First-principles data

compound; space group; case; functional; remark; result; observed
ordered Hf0.5Zr0.5Pd3; P4/mmm; -; r2SCAN; -; volume 15.9 Å³/atom; -
Ti4Co3; R-3; -; optPBE-vdW; -; "density of states within about 0.4 eV of the Fermi level 1.178 states/eV per atom; spin polarisation near the Fermi level 7.36 %; largest spin moment on one atom 0.464 μB"; -
P2Se5; C2/m; -; rev-vdW-DF2; -; volume 23.0 Å³/atom; P2Se5 (P21/c): volume = 26.97 Å³/atom (295 K, diffraction)
Ba5 Ga5 Sn1; P-6m2; biaxially strained by +3.6% in the (0001) plane; r2SCAN; doubtful; energy relative to the unstrained cell 7.257 meV/atom; -